DFT results

When VPt (P4/mmm) is measured, the volume is 14.08 Å³/atom (diffraction). intermetallic VPt (space group P4/mmm, tetragonal) was studied in GGA-PBEsol, where its average volume per atom equals 13.8 Å³ per atom.
Experiment gives TaAl (phase not stated) a band gap of 0 eV (metallic, no gap). intermetallic TaAl (space group P$\bar{6}$m2, hexagonal) was studied in LAK, where its calculated bandgap equals 0.00 eV.
γ′-Co$_3$Ti was studied in BLYP+SOC, where its net spin moment equals 0.66 μ_B/atom.
Within GGA-PBEsol, lithium bismuth antimonide (Li$_9$BiSb$_2$) (space group Immm, orthorhombic) is found to have a bulk modulus B$_0$ of 33 GPa.
intermetallic InAlSn$_2$ (space group P4/mmm, tetragonal) was studied in WC, where its average DOS within approximately ±0.2 eV of the Fermi level equals 0.456 states/eV per atom.
beta-GaCo ([001]–[110] shear strain: +6.75%) was studied in HSE, where its minimum optical phonon frequency ω$_{min}$ at the Γ point (imaginary modes negative) equals 199.0 cm^-1.
As measured, Sn6SiO8 (P63mc) has a volume of 18.77 Å³/atom (diffraction). Sn$_6$SiO$_8$ (space group F$\bar{4}$3m, cubic) was studied in MS-B86bl, where its average volume per atom equals 18.8 Å³ per atom.
Within BEEF-vdW, In$_3$CuSb$_2$Te$_2$ (space group P$\bar{4}$m2, tetragonal) is found to have an average volume per atom of 34.8 Å³ per atom.
CdPb$_3$SSe$_3$ (space group R3m, rhombohedral) was studied in r²SCAN, where its enthalpy of formation equals -0.67 eV atom⁻¹.
Within LDA, CaC$_4$Se$_4$ (space group I4$_1$/amd, tetragonal) (remark: doubtful) is found to have a m$_h$* (harmonic average over directions) of 1.275 m₀.
Within DD-PBE0, indium niobium oxide (InNbO$_4$) (space group Pnc2, orthorhombic) is found to have a calculated bandgap of 5.23 eV.
intermetallic BaPdHgIn (space group R3m, rhombohedral) was studied in r²SCAN, where its volumetric mass density equals 8.007 g cm⁻³, its average nearest-neighbor distance ⟨d$_{NN}$⟩ equals 2.943 Å, its unit-cell parameter a equals 4.779 Å, its lattice parameter c equals 17.59 Å and its mean Hg-site bond distance (CN = 6) equals 2.900 Å.
Within PET-OMat-S (machine-learned potential), SiSn (space group Pnnm, orthorhombic) is found to have an enthalpy of formation of 0.12 eV atom⁻¹.
Ag2Cu3Al3 (space group R32) was studied in r²SCAN+SOC, where its enthalpy of formation equals -0.04 eV atom⁻¹.
Al$_4$CO$_4$ (space group Cmc2$_1$, orthorhombic) (+2% uniaxial deformation along [010]) was studied in GGA-PBEsol (remark: without LO-TO splitting), where its ω$_{max}$(Γ) equals 884 cm^-1.
intermetallic MnFe$_2$Al$_3$ (space group P4/mmm, tetragonal) was studied in GGA-PBEsol, where its transverse wave speed c$_T$ in a polycrystalline solid equals 4.166 km/s and its Debye temperature from elastic wave velocities equals 604.8 K.
Ti3Te4 (space group R-3m) was studied in rVV10, where its net spin moment equals 0.47 μ_B/atom.
Within r²SCAN, AuPbBi (space group P3m1) (on the lattice of AuSnBi) is found to have an average DOS within approximately ±0.2 eV of the Fermi level of 0.463 states/eV per atom and a mean Fermi velocity ⟨v$_F$⟩ of 10.92 10⁵ m/s.
In3Ga2AlP6 (space group C222) was studied in r²SCAN, where its minimum optical phonon frequency ω$_{min}$ at the Γ point (imaginary modes negative) equals 78.29 cm^-1, its lattice thermal conductivity (κ$_{xx}$ + κ$_{yy}$ + κ$_{zz}$)/3 at 300 K equals 37.30 W/mK and its isotopically pure lattice thermal conductivity κ$_{pure}$ at 300 K, averaged over x, y and z equals 37.80 W/mK.
2H delafossite AlAuO$_2$ was studied in GGA-PBEsol, where its bulk modulus B$_0$ equals 192 GPa.
OsRbCsO$_2$F$_4$ (space group Cm, monoclinic) was studied in r²SCAN, where its average volume per atom equals 17.7 Å³ per atom.
Within MS2, magnesium scandium selenide (MgSc$_2$Se) (space group R$\bar{3}$m, rhombohedral) is found to have an average DOS within approximately ±0.2 eV of the Fermi level of 0.753 states/eV per atom and a mean Fermi velocity ⟨v$_F$⟩ of 3.412 10⁵ m/s.
Al2GaInP4 (space group #38) was studied in PBEsol on HSE06 bands+SOC, where its electron mobility averaged over all directions at 300 K equals 242.0 cm² V⁻¹ s⁻¹ and its directionally averaged hole mobility at 300 K equals 221.9 cm² V⁻¹ s⁻¹.
Within GGA-PBEsol, Ag1 Br1 Cl3 In1 (space group P1) is found to have a bulk modulus B$_0$ of 4 GPa.